LDA run on hexagonal Kr (krypton) (space group #194) finished: lowest optical phonon at the zone centre (negative if imaginary) = 30.67 cm⁻¹
PBEsol run on rhombohedral MgZnSe₂ (space group #160) finished: formation energy = -0.92 eV/atom
LDA run on tetragonal Ti₂NbMg (space group #123) finished: density of states within about 0.2 eV of the Fermi level = 1.328 states/eV per atom, mean Fermi velocity = 2.528 10⁵ m/s
PBEsol run on tetragonal Mg₄CuGa (space group #97) finished: volume = 18.8 Å³/atom
optB86b-vdW run on HgZn3Se4 (space group P-43m) (remark: without LO-TO splitting) finished: highest zone-center phonon = 205 cm-1
PET-OMat-S (machine-learned potential) run on rhombohedral ZrTi₃S₈ (space group #166), at 3 GPa finished: volume = 19.6 Å³/atom
HSE06 run on rhombohedral Ba₂NBr (space group #166) finished: calculated band gap = 1.90 eV
r2SCAN run on monoclinic Si₆CSn₂Ge₃ (space group #5), +1.6% biaxial strain in the (001) plane finished: lowest optical phonon at the zone centre (negative if imaginary) = 82.19 cm⁻¹
mTASK run on anatase-type SnO2 (space group I41/amd) finished: calculated smallest direct gap = 3.850 eV [lab value: SnO2 (P42/mnm): band gap = 3.6 eV (300 K, optical)]
PBEsol run on orthorhombic HfSn₂GeO₈ (space group #35) finished: transverse speed of sound in a polycrystal = 3.688 km/s, elastic Debye temperature = 541.7 K
PBEsol run on HfNi4Pt (space group F-43m) finished: density of states within about 0.2 eV of the Fermi level = 1.016 states/eV per atom, shear modulus (Hill average) = 110.3 GPa, Young's modulus (Hill average) = 285.8 GPa, elastic constant C11 = 369.2 GPa, elastic constant C12 = 164.5 GPa, elastic constant C44 = 115.9 GPa
LDA run on rhombohedral MgCd₂Zn₂Te₅ (space group #160) finished: formation energy = -0.46 eV/atom
LDA run on cubic La₃CoSn (space group #221), +0.8% biaxial strain in the (111) plane finished: density of states within about 0.2 eV of the Fermi level = 0.766 states/eV per atom, energy relative to the unstrained cell = 1.215 meV/atom, mean in-plane stress, positive in tension = 0.874 GPa
MN15 run on Ba2BiNbO6 (space group R-3) finished: calculated band gap = 4.90 eV [lab value: Ba2BiNbO6 (double perovskite, R-3): band gap = 2.8 eV (film, 300 K, UV-vis-NIR absorption)]
r2SCAN run on KBrF2 (space group C2/m) finished: calculated band gap = 3.11 eV
LDA run on rhombohedral MgPb₂ZnTe₄ (space group #160) finished: volume = 35.7 Å³/atom
PBEsol run on tetragonal CaPdAl₆ (space group #123), -2.4% biaxial strain in the (001) plane finished: volume = 18.7 Å³/atom
PBEsol run on tetragonal AgNi₂AlO₄ (space group #121), +2.4% biaxial strain in the (110) plane, other dimensions held (remark: doubtful: the cells may differ in a second way, such as a distortion that only some of them made, so their differences needn't come from the stated change; without LO-TO splitting) finished: highest zone-center phonon = 667 cm-1
TASK run on tetragonal Ga₃P₂Sb (space group #119), +2.4% biaxial strain in the (001) plane finished: calculated smallest direct gap = 1.164 eV [lab value: Ga3P2Sb (alloy, F-43m): band gap = 1.65 eV (film)]
HSE06+BSE run on Sr2Sc2O5 (space group C2/m) finished: binding energy of the lowest direct exciton = 0.627 eV, energy of the lowest bright exciton = 4.485 eV, refractive index at 589 nm with excitons = 2.031
r2SCAN+rVV10 run on trigonal Hf₃Se₄Te₂ (space group #164) (remark: doubtful: it includes the strain energy of another functional's geometry) finished: formation energy = -1.35 eV/atom
r2SCAN run on zinc blende beryllium selenide finished: lattice constant a = 5.162 Å, density = 4.248 g/cm³, mean distance to the nearest neighbour = 2.235 Å, shortest distance from Be to its first shell of neighbours = 2.235 Å, longest distance from Be to its first shell of neighbours = 2.235 Å [lab value: a = 5.148 Å (zinc blende, 298 K), density = 4.315 g/cm³ (sphalerite)]
HSE06 run on tetragonal WO₃ (tungstia) (space group #113), +0.75% biaxial strain in the (001) plane finished: calculated smallest direct gap = 2.766 eV [lab value: unstrained WO3 (P21/c): smallest direct gap = 3.5 eV (direct optical gap, photoelectrochemical)]
M11 run on 3R-molybdenum(IV) selenide (space group #160), -1% uniaxial strain along [11-20] finished: calculated band gap = 5.55 eV [lab value: MoSe2 (R3m): optical gap = 1.54 eV (nanostructure, 1 layer, photoluminescence)]
PET-OMAD-S (machine-learned potential) run on Zr6C5 (space group C2/m) finished: bulk modulus = 161 GPa
PET-MAD-S 1.6 (machine-learned potential) run on trigonal Mg₂Be₄S₃Se₃ (space group #156) finished: bulk modulus = 69 GPa
HSE06 run on orthorhombic TaNb₂VN₄ (space group #25) finished: formation energy = -1.25 eV/atom
r2SCAN run on rhombohedral LaYO₃ (lanthanum yttriate) (space group #148) (remark: without LO-TO splitting) finished: highest zone-center phonon = 554 cm-1
r2SCAN run on tetragonal CaRuNiGa₂ (space group #119) finished: volume = 17.5 Å³/atom
HSE06 run on orthorhombic SrMgPdSnGe (space group #20) finished: transverse speed of sound in a polycrystal = 2.196 km/s, elastic Debye temperature = 256.6 K
r2SCAN run on monoclinic CaZn₂PCl₃ (space group #6) finished: mean distance from the Cl site to its first shell of neighbours = 2.525 Å
r2SCAN run on tetragonal Ti₃Au₂ (space group #139) finished: formation energy = -0.34 eV/atom